DFT results

formula & symmetry & system & measured & functional & remark & compression modulus [GPa] \\
\hline
rock-salt potassium hydride & - & - & bulk modulus = 15.6 GPa (powder, high-pressure X-ray diffraction) & DFT-PBEsol & - & 15 \\
MgTe & Fm-3m & - & - & DFT-r2SCAN & - & 51 \\
SrLa2ZrO6 & P21/c & - & - & SevenNet-0+D3(BJ) (machine-learned potential) & - & 95 \\
ordered InP0.4As0.6 & Imm2, #44 & - & - & PET-MAD-S 1.6+D3(BJ) (machine-learned potential) & - & 61 \\
cubic aluminum monophosphide & - & - & bulk modulus = 95 GPa & optB88-vdW & - & 82 \\
Al7P2As5 & R3m, #160 & - & - & PET-MAD-S 1.6 (machine-learned potential) & - & 71 \\
perovskite SrTaNO2 & I4/mcm & - & - & DFT-PBEsol & - & 191 \\
TlGa3AlSb5 & R3m & - & - & PET-MAD-S 1.6+D3(BJ) (machine-learned potential) & - & 48 \\
NbNiSi & F-43m & - & - & DFT-PBE & - & 177 \\
potassium silver telluride K5AgTe3 & P-62m, #189 & - & - & SevenNet-l3i5 (machine-learned potential) & - & 7 \\
FeLa2SiO6 & P-1, #2 & - & - & SevenNet-l3i5 (machine-learned potential) & not the ground state & 152 \\
ordered SrI0.25Br1.75 & Cm, #8 & - & - & PET-OMAD-S (machine-learned potential) & - & 14 \\
yttrium monoaluminate (YAlO3) & R32, #155 & - & YAlO3 (Pnma): bulk modulus = 192 GPa (isothermal equation of state from diffraction to 8.8 GPa) & MACE-MPA-0 (machine-learned potential) & - & 173 \\
gallium indium yttrium nitride GaInY2N4 & P2/m, #10 & - & - & DFT (LDA) & - & 184 \\
lead metastannate (PbSnO3) & Pm-3m, #221 & at the lattice parameters of PbTiO3 & - & DFT-PBEsol & - & 272 \\
NbSeTe & P-6m2, #187 & - & - & PBE+D3(BJ) & - & 47 \\
zinc-blende GaN & F-43m & - & GaN (wurtzite, P63mc): bulk modulus = 187 GPa (high-pressure X-ray diffraction) & DFT (LDA) & - & 214 \\
LiFe6Ge3Si & R3m & - & - & MACE-MPA-0 (machine-learned potential) & - & 119 \\
InGaAlAs3 & Cm & - & - & SevenNet-0 (machine-learned potential) & - & 53 \\
iridium(IV) oxide (IrO2) & Fm-3m, #225 & at the lattice parameters of HfO2 & - & SevenNet-0 (machine-learned potential) & - & 207 \\
yttrium indium phosphide Y3InP4 & Pm-3m, #221 & - & - & PET-MAD-S 1.6 (machine-learned potential) & - & 78 \\
Li-Cd-Au-Sn compound LiCdAuSn & F-43m, #216 & - & - & DFT-PBEsol & - & 73 \\
ordered Sn0.2Si0.8C & Cm, #8 & - & - & PET-OMAD-S (machine-learned potential) & - & 193 \\
lanthanum bismuth aluminum oxide LaBiAl2O6 & P4/mmm, #123 & - & - & MACE-MPA-0 (machine-learned potential) & - & 197 \\
titanium molybdenum nitride TiMoN2 & Pmm2, #25 & - & - & SevenNet-0 (machine-learned potential) & - & 377 \\
tungsten aluminum nitride WAl3N4 & P2/m, #10 & - & - & PET-OMat-S (machine-learned potential) & - & 254 \\
lithium titanium cobalt carbide LiTiCo6C2 & P4/mmm, #123 & - & - & DFT-PBEsol & - & 225 \\
cadmium zinc oxide CdZn2O3 & P3m1, #156 & - & - & PET-OMAD-S (machine-learned potential) & - & 124 \\
sodium monosulfide (Na2S) & P63/mmc, #194 & - & Na2S (antifluorite, Fm-3m): bulk modulus = 49.4 GPa (isothermal, literature value used as model input) & DFT-r2SCAN & - & 31 \\
Ga3P2As & I-4m2, #119 & - & - & DFT-PBE & - & 71 \\
barium strontium zirconium oxide BaSrZr2O6 & Fm-3m, #225 & - & - & MACE-MPA-0 (machine-learned potential) & - & 153 \\
ordered PbS0.5Se0.5 & P4/mmm, #123 & - & - & DFT-PBEsol & - & 56 \\